PBE gives rhombohedral Li$_5$Bi (R32) a ΔH$_f$ of -0.3 eV/atom.

PET-OMat-S (machine-learned potential) gives phase III Na$_2$SO$_4$ (remark: without LO-TO splitting) a highest optical phonon frequency at Γ of 1126 1/cm. Measurements on Na2SO4 (thenardite, Fddd) find a highest zone-centre phonon of 1154 cm⁻¹ (Raman spectroscopy).

rigid-ion Morse (force field) gives Li8GeO6 (P63cm) an atomic volume of 10 Å³ per atom. Experiment gives Li8GeO6 (P63cm) a volume of 9.37 Å³/atom (diffraction).

PBEsol gives NiAs-type MoN (P63/mmc) (+2.25% shear strain between [11-20] and [0001]) a mean NN distance of 2.139 Å, a distance from nitrogen to the closest atom in its first coordination shell of 2.139 Å and a distance from N to its farthest first-shell neighbor of 2.181 Å.